Calculated properties

Q: What does r2SCAN give for beta-cristobalite-type GeO2 (space group I-42d)?
A: The density is 3.604 g/cm³, the mean distance to the nearest neighbour is 1.748 Å, the lattice constant a is 5.059 Å, the lattice constant c is 7.534 Å and the mean distance from the Ge site to its 4 nearest neighbours is 1.748 Å.
In the lab, GeO2 (phase not stated) shows a density of 4.28 g/cm³.

Q: What does PBE+D3(BJ) give for hexagonal La2O2S (space group P-3m1) ((0001) biaxial strain, ε_∥ = +2.4%, ε_⊥ = 0)?
A: The mean electron effective mass is 1.05 m_e.

Q: What does PBEsol give for hexagonal LiO (space group P6_3/mmc)?
A: The volume is 8.0 Å³/atom.
When it is measured, the volume is 8.37 Å³/atom (diffraction).

Task: estimate the PBE+D3(BJ) result for rhombohedral CdCl2 (space group R-3m) (uniaxial strain ∥ [11-20]: +1.6%).
Answer: lattice constant c 17.37 Å, density 4.037 g/cm³, mean distance to the nearest neighbour 2.642 Å, shortest distance from Cd to its first shell of neighbours 2.642 Å, longest distance from Cd to its first shell of neighbours 2.667 Å and mean transverse strain -0.537 %
As measured, unstrained CdCl2 (CdCl2 type, R-3m) has c = 17.457 Å. As measured, unstrained CdCl2 (hexagonal, R-3m) has a density of 4.047 g/cm³ (298 K).